DFT results

| Formula | Space group | Theory | Computed Eg [eV] | experimental value |
|---|---|---|---|---|
| V2O5 | I-42d | GW (G0W0 from r2SCAN) | 4.95 | V2O5 (orthorhombic alpha-V2O5, Pmmn): optical gap 2.47 eV (powder, UV-Vis absorption) |